When K$_{2}$SnSi$_{3}$O$_{9}$·H$_{2}$O (P2$_{1}$/c) is calculated with HSE06, the calculated smallest direct gap is 6.06 eV.

When Sc$_{2}$Si$_{4}$O$_{11}$ (C222$_{1}$) is calculated with r2SCAN, the net magnetic moment μ is 0.00 Bohr magnetons per atom.

We ran Boltzmann equation in PET-MAD, on a structure that the potential relaxed and DFT didn't on ordered MgTe$_{0.5}$Se$_{0.5}$ (I$\bar{4}$2d) (temperature: 300) and found that its isotropic average of the lattice thermal conductivity κ$_{l}$ at 300 K from MLP-based BTE calculations is 11.54 W/(m·K), its largest principal value of the lattice thermal conductivity tensor at 300 K (machine learning interatomic potential, phonon BTE) is 11.86 W/(m·K), its smallest eigenvalue of κ$_{lat}$ (ML potential, phonon BTE, T = 300 K) is 10.88 W/(m·K), its κ$_{L}$ anisotropy (max/min) at 300 K from the phonon BTE with an ML potential is 1.09, its direction-averaged LTC in the isotopically pure limit at 300 K (MLP-based phonon BTE) is 12.15 W/(m·K) and its phonon ⟨Γ/ω⟩ at 300 K (MLIP, BTE) is 0.64 %.

We ran r2SCAN+rVV10 on Pd$_{2}$HfS$_{6}$ (R$\bar{3}$m) and found that its ΔE$_{f}$ is -0.76 eV/atom.

When ScTi4C4O (I4/m) is calculated with r2SCAN, the incompressibility is 237 GPa.

When the (100) surface of iridium(III) sulfide (Ir$_{2}$S$_{3}$) (Pbcn) is calculated with r2SCAN, the surface energy is 1.05 J/m².

When TaIrPtAu (I$\bar{4}$m2) is calculated with r2SCAN, the mass density is 20.13 g/cc, the cohesive energy (E$_{coh}$) is 6.52 eV/atom and the density of states at the Fermi energy is 0.328 per eV per atom.

When Ga$_{11}$SiO$_{18}$ (Cm) is calculated with r2SCAN, the mass density is 5.66 g/cc, the signed distance to the hull of all other phases (positive above) is 61 meV atom⁻¹, the cohesive energy (E$_{coh}$) is 5.00 eV/atom and the density of states at the Fermi energy is 0.04 per eV per atom.

When the (221) surface of Li$_{2}$SiSb (P4/mmm) is calculated with r2SCAN, the work function Φ is 3.60 eV.

When Ca$_{2}$Cu$_{3}$O$_{4}$Cl$_{2}$ (I4/mmm) is calculated with r2SCAN+U, the cell volume per atom is 15.8 Å^3/atom.

When GaNbO4 (I41md) is calculated with HSE06, the cell volume per atom is 10.8 Å^3/atom. Experimentally, GaNbO4 (C2) has a volume of 12.59 Å³/atom (diffraction).

We ran DD-r2SCANH with spin-orbit coupling on Ge$_{5}$As$_{4}$P$_{25}$ (P$\bar{1}$) and found that its E$_{g}$^dir − E$_{g}$ (DD-r2SCANH) is 0.00 eV.

We ran Boltzmann equation in the hybrid HSE06 on CuBe2AlTe4 (I-4) (temperature: 300) and found that its orientation-averaged phonon thermal conductivity at 300 K calculated with the HSE06 hybrid functional is 17.8 W/(m·K), its lattice contribution to the thermal conductivity at 300 K, minimized over direction (Boltzmann equation, HSE06 hybrid functional) is 17.13 W/(m·K), its lattice thermal conductivity anisotropy ratio κ$_{max}$/κ$_{min}$ at 300 K (BTE, HSE06) is 1.06, its HSE06-BTE average phonon linewidth normalized by frequency at 300 K is 0.71 % and its coherence fraction κ$_{C}$/κ$_{L}$ at 300 K (HSE06, BTE) is 0.31 %.

When Mn$_{2}$Au (I4/mmm) is calculated with r2SCAN, the mass density is 10.88 g/cc, the signed distance to the hull of all other phases (positive above) is -74 meV atom⁻¹, the cohesive energy (E$_{coh}$) is 3.64 eV/atom and the density of states at the Fermi energy is 0.24 per eV per atom.

We ran r2SCAN on tungsten diarsenide (WAs$_{2}$) (C2/m) and found that its cell volume per atom is 17.0 Å^3/atom.

We ran r2SCAN+U on Pb$_{2}$MgMoO$_{6}$ (Fm$\bar{3}$m) and found that its net magnetic moment μ is 0.00 Bohr magnetons per atom.

When Cs$_{3}$CuSiSe$_{4}$ (Cm) (temperature: 300) is calculated with Boltzmann equation in PET-MAD, on a structure that the potential relaxed and DFT didn't, the phonon ⟨Γ/ω⟩ at 300 K (MLIP, BTE) is 8.59 %.

When Ag2CdGeTe4 (I-42m) is calculated with HSE06+D3, the calculated smallest direct gap is 0.67 eV, the calculated E$_{g}$^SOC is 0.42 eV, the mass density is 6.18 g/cc and the signed distance to the hull of all other phases (positive above) is 34 meV atom⁻¹.

When AcNb2O6 (P4/mmm) is calculated with r2SCAN, for the best-conducting or the mean polarisation, the E$_{pl}$ of the lowest plasmon mode (best-conducting or average polarization) is 1.60 eV.

We ran HSE06 on Gd$_{2}$CoIrB$_{4}$ (P2$_{1}$/m) and found that its calculated E$_{g}$ is 0.53 eV.

When tungsten trioxide (WO$_{3}$) (I4$_{1}$md) is calculated with r2SCAN+U, the mass density is 5.62 g/cc and the signed distance to the hull of all other phases (positive above) is 35 meV atom⁻¹. In the lab, WO3 (P21/c) shows a density of 7.16 g/cm³ (crystalline, approximate).

We ran r2SCAN, on the structure from HSEsol, of the electrons alone, at long wavelengths on AgAu$_{4}$I$_{5}$ (C222$_{1}$) and found that its refractive index from the r2SCAN meta-GGA is 2.332 and its r²SCAN-calculated refractive index anisotropy Δn is 0.402.

When the (011) surface of Ca$_{4}$LaBiTa$_{2}$O$_{12}$ (P1) is calculated with r2SCAN (remark: perhaps lowered by a distortion), the surface energy is 1.17 J/m².

We ran r2SCAN on CsCl-type CaPd (Pm$\bar{3}$m) and found that its net magnetic moment μ is 0.00 Bohr magnetons per atom.

We ran r2SCAN+rVV10 on 2H-molybdenum diselenide (P6$_{3}$/mmc) and found that its mass density is 6.72 g/cc, its signed distance to the hull of all other phases (positive above) is 6 meV atom⁻¹ and its cohesive energy (E$_{coh}$) is 4.55 eV/atom. In the lab, it shows a density of 6.9 g/cm³ (hexagonal, 298 K) and a cohesive energy of 4.55 eV per atom (heats of formation).

We ran r2SCAN on Ta$_{9}$MnFe$_{10}$Sb$_{10}$ (P$\bar{4}$m2) and found that its minimum plasma energy ħω_p over all directions is 0.01 eV, its maximum directional plasma frequency ω$_{p}$,max is 0.62 eV, its plasma frequency for light polarized along a is 0.62 eV, its plasma energy along the b direction is 0.62 eV, its plasma frequency along the c axis is 0.01 eV and its rms electron velocity at the Fermi level is 1.39 10⁵ m/s.

We ran r2SCAN on Y$_{2}$PtIn$_{8}$ (P4/mmm) and found that its cell volume per atom is 23.8 Å^3/atom.

We ran HSE06 on Cd4Te3S (R3m) and found that its calculated E$_{g}$ is 1.06 eV.

We ran r2SCANh on Nb$_{2}$V$_{4}$O$_{9}$ (P$\bar{3}$c1) and found that its cell volume per atom is 10.9 Å^3/atom.

We ran r2SCAN on boron oxyfluoride (BOF) (Pbca) and found that its incompressibility is 35 GPa.

When AlTe (R-3m) is calculated with r2SCAN+rVV10, the ΔE$_{f}$ is -0.43 eV/atom.

We ran HSE06+D3, of the electrons alone, at long wavelengths on Cu2ZnTiTe4 (I-42m, No. 121) and found that its birefringence Δn is 0.095 and its refraction index is 3.251.